Computed values

zinc gallium aluminum oxide (Zn2Ga3AlO8) in R-3m by DFT (r2SCAN) → cell volume per atom 10.1 A^3/atom
Hf2TaSi2Ge in Cmmm by DFT (r2SCAN) → cell volume per atom 17.1 A^3/atom
intermetallic Ti2MoCo6Ni3 in R3m by DFT (r2SCAN) → cell volume per atom 11.2 A^3/atom
MoO3 in Cmcm by DFT-LDA → cell volume per atom 11.9 A^3/atom; vs lab value: MoO3 (Pnma): volume 12.69 Å³/atom (diffraction)